DFT results

formula & symmetry & case & method & strong-absorption onset (α = 10 μm⁻¹) [eV] & reflectance at 589 nm [%] & index of refraction n for 589 nm light & extinction coefficient k at 589 nm & index of refraction n for 193 nm light & extinction coefficient k at 193 nm & experiment \\
\hline
wolframite-type magnesium molybdate & P2/c & - & DFT-PBEsol & 2.974 & 21.43 & 2.724 & 0.000 & 1.954 & 0.656 & MgMoO4 (C2/m): refractive index = 1.84 (powder, at 589 nm, greatest principal value, grain immersion in white light) \\
NaCdF3 & R3c & -2% uniaxial strain along [11-20] & DFT-HSE06 & 6.970 & 2.508 & 1.376 & 0.000 & 1.572 & 0.026 & - \\
CuN$_{2}$P & I$\bar{4}$2d & -2.4% uniaxial strain along [001], other dimensions held & DFT-r2SCAN & 3.571 & 18.92 & 2.539 & 0.000 & 2.229 & 1.051 & - \\
Xe & Im-3m & - & rVV10 & 6.559 & 6.658 & 1.696 & 0.000 & 2.172 & 0.138 & Xe (solid, Fm-3m): refractive index = 1.443 (at 546.1 nm, solid at the triple point) \\
Lu$_{2}$O$_{7}$Pb$_{2}$ & Fd$\bar{3}$m & - & DFT-PBEsol & 2.438 & 21.85 & 2.715 & 0.308 & 2.306 & 1.402 & - \\
GaO$_{2}$SbSe & P4mm & -1.5% biaxial strain in the (001) plane & r2SCAN0 & 3.688 & 21.55 & 2.733 & 0.000 & 2.831 & 1.808 & - \\
Li$_{2}$Na$_{2}$O$_{2}$S$_{2}$Ti & C2/m & - & DFT-r2SCAN & 2.134 & 24.34 & 2.885 & 0.399 & 1.630 & 0.837 & - \\
Mo$_{3}$S$_{2}$Se$_{6}$W & P3m1 & - & HSE06+D3(BJ) & 2.124 & 39.88 & 4.380 & 0.445 & 1.843 & 2.608 & - \\